CrRu3Co2 (space group Amm2, orthorhombic); GGA-PBEsol; volume 11.9 Å³ per atom
Ni2Fe2Co2Pd (space group Pm, monoclinic), Pm order with 46% unlike pairs; GGA-PBEsol; volume 11.4 Å³ per atom
Nb5Mo (space group Cmmm, orthorhombic); PET-OMat-S (machine-learned potential); volume 17.8 Å³ per atom
ScSeO (space group P-1, triclinic); GGA-PBEsol; volume 16.7 Å³ per atom
CSi7 (space group P-4m2, tetragonal); WC; volume 17.3 Å³ per atom
rock-salt CaO, -1.2% uniaxial strain along [110]; HSE06; volume 13.7 Å³ per atom; vs experiment: unstrained CaO (Fm-3m): volume = 13.92 Å³/atom (300 K, diffraction)
Y2Cu2Ge (space group Cmmm, orthorhombic); r²SCAN; volume 19.6 Å³ per atom
Sr2CaPBi (space group P4/mmm); HSE06; volume 35.9 Å³ per atom
BaTiRuO6 (space group P-31m, trigonal), at 3 GPa; SevenNet-0 (machine-learned potential); volume 14.8 Å³ per atom
C4O2S4 (space group P21/c), at 0.5 GPa; HSE06+D3; volume 17.0 Å³ per atom; vs experiment: C4O2S4 (P21/c) at ambient pressure: volume = 17.27 Å³/atom (293 K, diffraction)
AgAlSe2 (space group P-4m2), -1.5% biaxial strain in the (001) plane; PET-MAD-S 1.6 (machine-learned potential); volume 24.2 Å³ per atom; vs experiment: unstrained AgAlSe2 (I-42d): volume = 23.83 Å³/atom (diffraction)
Cr2MoAu12 (space group I4/m); PET-OMat-S (machine-learned potential); volume 17.3 Å³ per atom
V2Nb7 (space group C2/m, monoclinic), at 2 GPa; HSE06; volume 16.7 Å³ per atom
Cu3Co4Ni5 (space group Pmm2); GGA-PBEsol; volume 10.6 Å³ per atom
C40 TiSi2 (space group P6222, hexagonal), +1% uniaxial strain along [1-100]; PET-OMat-S (machine-learned potential); volume 14.2 Å³ per atom; vs experiment: unstrained TiSi2 (Fddd): volume = 14.14 Å³/atom (diffraction)
YGa3 (space group Pm-3m, cubic); GGA-PBEsol; volume 18.6 Å³ per atom
BaAg2SnSSe3 (space group Cm, monoclinic); GGA-PBEsol; volume 26.5 Å³ per atom
RbCaH3 (space group Pm-3m, cubic), +2.4% biaxial strain in the (001) plane; r²SCAN; volume 19.2 Å³ per atom; vs experiment: unstrained RbCaH3 (Pm-3m): volume = 18.80 Å³/atom (diffraction)
Ba3P2O2Se6 (space group P-3m1); GGA-PBEsol; volume 26.7 Å³ per atom
CoRhAl (space group F-43m, cubic); PET-OMat-S (machine-learned potential); volume 15.8 Å³ per atom
PbSr2RhO5 (space group Immm); GGA-PBEsol; volume 14.4 Å³ per atom
CrFe2AuN (space group P4/mmm, tetragonal); LAK (remark: doubtful); volume 13.1 Å³ per atom
GeBi2Te4 (space group R-3m, rhombohedral), -3.6% uniaxial strain along [11-20]; r2SCAN+rVV10; volume 32.1 Å³ per atom; vs experiment: unstrained GeBi2Te4 (R-3m): volume = 29.61 Å³/atom (diffraction)
Pt3Ni4Cu (space group I4/mmm, tetragonal); PET-OMat-S (machine-learned potential); volume 12.9 Å³ per atom
Cd4SnSe5 (space group I4/mmm, tetragonal), +0.75% uniaxial strain along [110]; r²SCAN; volume 23.9 Å³ per atom
OsRhPtNi (space group Pmmm); GGA-PBEsol; volume 13.3 Å³ per atom
ZrAl2 (space group P6222, hexagonal); PET-OMat-S (machine-learned potential); volume 19.2 Å³ per atom
Mn5Co2Ni5 (space group C2/m, monoclinic); PET-OMat-S (machine-learned potential); volume 11.2 Å³ per atom
KBr3 (space group R-3m, rhombohedral); LDA; volume 42.4 Å³ per atom
EuCu2Si2 (space group I4/mmm, tetragonal), at 4 GPa; GGA-PBEsol; volume 15.4 Å³ per atom
Ni2AgSb (space group P4/mmm, tetragonal); MS0; volume 14.3 Å³ per atom
PF3 (space group Ama2, orthorhombic), at 4 GPa; r2SCAN+D3(BJ); volume 13.2 Å³ per atom